At the BLYP level, CuBiNF in P3m1 shows a ΔE_f of -0.3 eV atom⁻¹. At the r²SCAN level, body-centered cubic Ti (1.5 GPa) shows a calculated E_g of 0.0 eV. Experiment gives Ti (β (bcc), Im-3m) at ambient pressure a band gap of 0 eV (metallic, no gap). At the MACE-MPA-0 (machine-learned potential) level, trigonal CoCuIn3 in P3m1 ((11-20) biaxial strain, ε = +2%) shows an energy difference ΔE with respect to the unstrained lattice of 6.322 meV/atom and a mean biaxial stress (tension positive) of 2.566 GPa. At the DFT-LDA level, monoclinic In7AlP2As6 in Pm (4 GPa) shows an atomic volume of 25 A^3/atom. At the GGA-PBEsol level, trigonal SnSi5Ge6 in P3m1 ((0001) biaxial strain, ε = -3%) shows an ε_⊥ (normal to the (0001) plane) of 1.510 %. According to GGA-PBEsol, monoclinic Mg4SnZnO6 in P2/m (6 GPa) has a cell parameter a of 5.273 Å, a b lattice parameter of 3.017 Å, a unit-cell edge length c of 7.675 Å, a ρ of 5.131 g/cm³, an average distance from each atom to its closest neighbor of 2.100 Å and a minimum distance from O to its nearest neighbors of 2.019 Å. According to GGA-PBEsol, monoclinic CsCuH2O2 in C2 has a lowest zone-center optical phonon frequency (negative if imaginary) of -124.7 cm⁻¹. According to GGA-PBE, rhombohedral TiNiSi4 in R-3m has a N(E) within ~0.2 eV of E_F of 0.343 states/eV per atom. At the HSE06@PBE level, tetragonal BeCd3O4 in I-42m shows a calculated E_g of 1.7 eV. At the GGA-PBE level, cubic Ni8CN in Fm-3m (in the unit cell of Fe8CN) shows an average distance from each atom to its closest neighbor of 2.044 Å and an avg. 1NN shell distance (Ni site) of 2.412 Å. According to SevenNet-l3i5 (machine-learned potential), monoclinic La2YLuO6 in Cm has a ΔE_f of -3.5 eV atom⁻¹. At the rev-vdW-DF2 level, B11 ZrAg in P4/nmm shows a N(E) within ~0.2 eV of E_F of 0.573 states/eV per atom and a Fermi velocity averaged over the Fermi surface of 4.763 10⁵ m/s. At the GGA-PBE level, trigonal HfSi2CGe2 in P3m1 (remark: doubtful: it includes the strain energy of another functional's geometry) shows a ΔE_f of 0.2 eV atom⁻¹. At the r²SCAN level, GaP in R-3m (+0.5% biaxial strain in the (11-20) plane) shows a lowest zone-center optical phonon frequency (negative if imaginary) of 77.96 cm⁻¹, a relative permittivity ε_r (electronic contribution, averaged over directions) of 11.04 and an orientationally averaged refractive index in the long-wavelength limit of 3.322. In experiments on unstrained GaP (F-43m), the electronic permittivity is 8.998 (single crystal, 300 K, infrared optical measurement). In experiments on unstrained GaP (zincblende, F-43m), the refractive index is 3.452 (about 540-590 nm where possible). At the PBE+U level, monoclinic K2PdNi3O6 in C2/m shows an atomic volume of 16 A^3/atom. According to GGA-PBE, zinc-blende ZnS in F-43m has a conduction-band effective mass of 0.17 mₑ. Experiment gives it an electron mass of 0.34 m_e (zincblende, average mass at zone centre). According to r²SCAN+rVV10, hexagonal Pt2Si (+2.4% uniaxial strain parallel to [0001]) has an atomic volume of 15 A^3/atom. In experiments on unstrained Pt2Si (I4/mmm), the volume is 15.49 Å³/atom (diffraction). At the GGA-PBE level, tetragonal HfZr3N4 in P4/mmm ((001) biaxial strain, ε = -2.4%) shows a density of states at the Fermi level of 0.306 states/eV per atom and a mean biaxial stress (tension positive) of -16.41 GPa. According to GGA-PBE, rhombohedral Ti13Cr8Al9 in R3m has a net magnetic moment μ of 0.5 μB/atom. At the r²SCAN+D3(BJ) level, orthorhombic Ga3P2As in Imm2 (remark: doubtful) shows a conduction-band effective mass of 0.31 mₑ. According to GGA-PBE, beta-Ag2Te ((001) biaxial strain, ε = +3%) has an energy difference ΔE with respect to the unstrained lattice of 8.301 meV/atom and a mean biaxial stress (tension positive) of 1.749 GPa. According to GGA-PBE, cubic CePtBi in F-43m has a ΔE_f of -0.9 eV atom⁻¹. According to optB88-vdW, orthorhombic PdSe2 in Pbca (remark: doubtful: it includes the strain energy of another functional's geometry) has an energy relative to the pyrite phase of -0.160 meV/atom. According to GGA-PBE, orthorhombic Fe3CuSbP in Pmc2_1 has a maximum site-projected spin moment of 2.240 Bohr magnetons.